K3Bi2(PO4)3 (C2/c): calculated and measured properties

Volume. Calculations give 14.23 Å³/atom with r2SCAN. In the lab it is 14.39 Å³/atom (293 K, diffraction).